First-principles data

DFT (PBEsol) run on orthorhombic ZnCaO2 (space group Pmmn, no. 59) finished: density = 4.926 g/cm³, mean distance to the nearest neighbour = 2.167 Å, lattice constant a = 3.173 Å, lattice constant b = 4.651 Å, lattice constant c = 6.281 Å, mean distance from the Ca site to its 6 nearest neighbours = 2.326 Å
hybrid DFT (HSE06) run on monoclinic Ga2ZrF8 (space group C2/m, no. 12) finished: density = 3.978 g/cm³, mean distance to the nearest neighbour = 1.964 Å, lattice constant a = 8.648 Å, lattice constant b = 7.170 Å, lattice constant c = 5.162 Å, β of the conventional cell = 93.57 °
DFT (PBEsol) run on hexagonal CuNiNa2As2 (space group P-6m2, no. 187) finished: density = 4.511 g/cm³, mean distance to the nearest neighbour = 2.563 Å, lattice constant a = 3.941 Å, lattice constant c = 8.704 Å, mean distance from the Na site to its 12 nearest neighbours = 3.148 Å
DFT (r2SCAN) run on MgZn3SeTe3 (space group Amm2) finished: density = 5.006 g/cm³, mean distance to the nearest neighbour = 2.599 Å, lattice constant a = 4.300 Å, lattice constant b = 8.623 Å, lattice constant c = 12.21 Å, mean distance from the Mg site to its 4 nearest neighbours = 2.706 Å
DFT (PBEsol) run on rhombohedral Cd2STe (space group R3m, no. 160) finished: density = 5.449 g/cm³, mean distance to the nearest neighbour = 2.599 Å, lattice constant a = 4.352 Å, lattice constant c = 21.43 Å, mean distance from the Cd site to its 4 nearest neighbours = 2.676 Å
DFT (r2SCAN) run on body-centered cubic Nb, (110) biaxial strain, ε = -0.8% finished: density = 8.607 g/cm³, mean distance to the nearest neighbour = 2.836 Å, shortest distance from Nb to its first shell of neighbours = 2.836 Å, longest distance from Nb to its first shell of neighbours = 2.875 Å, strain normal to the (110) plane = 1.236 %; vs experiment: unstrained Nb (Im-3m): density = 8.6 g/cm³ (fibre)
DFT (r2SCAN) run on orthorhombic CuMoO4 (space group Cmmm, no. 65) finished: density = 5.557 g/cm³, mean distance to the nearest neighbour = 1.912 Å, lattice constant a = 6.326 Å, lattice constant c = 2.920 Å, mean distance from the Mo site to its 6 nearest neighbours = 1.919 Å
DFT (r2SCAN) run on tetragonal Al4Ta2Sc (space group I4/mmm, no. 139) finished: density = 6.923 g/cm³, mean distance to the nearest neighbour = 2.707 Å, lattice constant a = 6.749 Å, lattice constant c = 5.422 Å, mean distance from the Al site to its 9 nearest neighbours = 2.795 Å
hybrid DFT (HSE06) run on c-ZrO2 finished: density = 6.271 g/cm³, mean distance to the nearest neighbour = 2.196 Å, lattice constant a = 5.072 Å, shortest distance from Zr to another atom = 2.196 Å; vs experiment: density = 5.89 g/cm³ (cubic, single crystal), a = 5.143 Å (diffraction)
DFT (PBEsol) run on MgCu2-type Al2Sc finished: density = 3.082 g/cm³, mean distance to the nearest neighbour = 2.814 Å, lattice constant a = 7.527 Å, mean distance from the Sc site to its 16 nearest neighbours = 3.155 Å; vs experiment: density = 3.017 g/cm³ (X-ray density), a = 7.58 Å (powder XRD)
DFT (r2SCAN) run on In2Al4As5Sb (space group P3m1) finished: density = 4.484 g/cm³, mean distance to the nearest neighbour = 2.505 Å, lattice constant a = 4.173 Å, lattice constant c = 20.48 Å, mean distance from the As site to its 4 nearest neighbours = 2.538 Å
HSE06+D3 run on trigonal SnHfS2Se2 (space group P-3m1, no. 164) finished: density = 5.838 g/cm³, mean distance to the nearest neighbour = 2.594 Å, lattice constant a = 3.703 Å, lattice constant c = 24.88 Å, mean distance from the Hf site to its 6 nearest neighbours = 2.602 Å
r2SCAN+rVV10 run on monoclinic Pt2SnNbS8 (space group P2/m, no. 10) finished: density = 5.840 g/cm³, mean distance to the nearest neighbour = 2.440 Å, lattice constant a = 6.280 Å, lattice constant b = 3.536 Å, lattice constant c = 10.99 Å, β of the conventional cell = 90.44 °
DFT (r2SCAN) run on tetragonal AlCo2Nb (space group P4/mmm, no. 123) finished: density = 7.856 g/cm³, mean distance to the nearest neighbour = 2.501 Å, lattice constant a = 2.774 Å, lattice constant c = 6.529 Å, mean distance from the Co site to its 12 nearest neighbours = 2.628 Å
DFT (r2SCAN) run on orthorhombic NbZr2B4 (space group Immm, no. 71) finished: density = 6.534 g/cm³, mean distance to the nearest neighbour = 2.104 Å, lattice constant a = 3.166 Å, lattice constant b = 3.449 Å, lattice constant c = 14.83 Å, mean distance from the Zr site to its 7 nearest neighbours = 2.557 Å
r2SCAN+D3(BJ) run on monoclinic AgNCO (space group Pm, no. 6) finished: density = 4.591 g/cm³, mean distance to the nearest neighbour = 1.454 Å
DFT (PBEsol) run on rhombohedral InBN2 (space group R3m, no. 160) finished: density = 6.124 g/cm³, mean distance to the nearest neighbour = 1.701 Å, lattice constant a = 3.050 Å, lattice constant c = 15.52 Å, mean distance from the In site to its 4 nearest neighbours = 2.078 Å
DFT (r2SCAN) run on ScPd4ZnGa2 (space group I-4m2) finished: density = 9.277 g/cm³, mean distance to the nearest neighbour = 2.659 Å, lattice constant a = 6.230 Å, lattice constant c = 12.46 Å
DFT (PBEsol) run on tetragonal Ni9CoFeMn (space group P4mm, no. 99) finished: density = 9.089 g/cm³, mean distance to the nearest neighbour = 2.450 Å, lattice constant a = 3.487 Å, lattice constant c = 10.49 Å, mean distance from the Co site to its 12 nearest neighbours = 2.453 Å
DFT (r2SCAN) run on RuPdSi (space group P4/nmm) finished: density = 8.807 g/cm³, mean distance to the nearest neighbour = 2.333 Å, lattice constant a = 3.907 Å, lattice constant c = 5.819 Å, mean distance from the Ru site to its 8 nearest neighbours = 2.567 Å
DFT (r2SCAN) run on Ag3PSe4 (space group P-43m) finished: density = 5.521 g/cm³, mean distance to the nearest neighbour = 2.396 Å, lattice constant a = 5.864 Å, mean distance from the Se site to its first shell of neighbours = 2.243 Å
DFT (r2SCAN) run on orthorhombic Pd3Ni2Co4 (space group Immm, no. 71) finished: density = 10.11 g/cm³, mean distance to the nearest neighbour = 2.475 Å, lattice constant a = 3.510 Å, lattice constant b = 7.862 Å, lattice constant c = 8.006 Å, mean distance from the Co site to its 12 nearest neighbours = 2.584 Å
DFT (r2SCAN) run on Sc2Te2Se (space group Immm) finished: density = 4.992 g/cm³, mean distance to the nearest neighbour = 2.796 Å, lattice constant a = 3.946 Å, lattice constant b = 5.866 Å, lattice constant c = 12.19 Å, mean distance from the Te site to its 4 nearest neighbours = 2.920 Å
DFT (PBEsol) run on CaTiMnP2 (space group I-4m2) finished: density = 4.229 g/cm³, mean distance to the nearest neighbour = 2.517 Å, lattice constant a = 3.860 Å, lattice constant c = 10.80 Å, mean distance from the Ti site to its 4 nearest neighbours = 2.392 Å
hybrid DFT (HSE06) run on cubic TiZr3S8 (space group P-43m, no. 215) finished: density = 4.022 g/cm³, mean distance to the nearest neighbour = 2.462 Å, lattice constant a = 6.203 Å, mean distance from the S site to its first shell of neighbours = 2.502 Å
DFT (PBEsol) run on tetragonal HoNaRbKF6 (space group P4_2/mmc, no. 131) finished: density = 4.111 g/cm³, mean distance to the nearest neighbour = 2.346 Å, lattice constant a = 6.239 Å, lattice constant c = 8.851 Å
DFT (r2SCAN) run on rhombohedral ZrLaP2 (space group R-3m, no. 166) finished: density = 5.403 g/cm³, mean distance to the nearest neighbour = 2.765 Å, lattice constant a = 3.952 Å, lattice constant c = 19.91 Å, mean distance from the Zr site to its 6 nearest neighbours = 2.704 Å
DFT (r2SCAN) run on monoclinic AlGaBAs3 (space group Cm, no. 8) finished: density = 4.709 g/cm³, mean distance to the nearest neighbour = 2.217 Å, lattice constant a = 12.62 Å, lattice constant b = 3.774 Å, lattice constant c = 5.448 Å, β of the conventional cell = 115.5 °
DFT (r2SCAN) run on orthorhombic Nb3TiY2Ge4 (space group C222, no. 21) finished: density = 6.809 g/cm³, mean distance to the nearest neighbour = 2.679 Å, lattice constant a = 5.687 Å, lattice constant b = 11.99 Å, lattice constant c = 5.687 Å, mean distance from the Ti site to its 8 nearest neighbours = 2.748 Å
hybrid DFT (HSE06) run on RbNaMnF5 (space group Pmmm) finished: density = 3.088 g/cm³, mean distance to the nearest neighbour = 2.138 Å, lattice constant a = 4.082 Å, lattice constant b = 5.494 Å, lattice constant c = 6.196 Å, mean distance from the Na site to its 10 nearest neighbours = 2.798 Å
DFT (PBEsol) run on tetragonal AgCo4Ti5 (space group P4/mmm, no. 123) finished: density = 7.205 g/cm³, mean distance to the nearest neighbour = 2.564 Å, lattice constant a = 2.895 Å, lattice constant c = 16.03 Å, mean distance from the Ag site to its 14 nearest neighbours = 2.983 Å
DFT (PBEsol) run on hexagonal FeZr2N (space group P6_3/mmc, no. 194) finished: density = 7.325 g/cm³, mean distance to the nearest neighbour = 2.371 Å, lattice constant a = 3.172 Å, lattice constant c = 13.12 Å, mean distance from the Zr site to its 3 nearest neighbours = 2.274 Å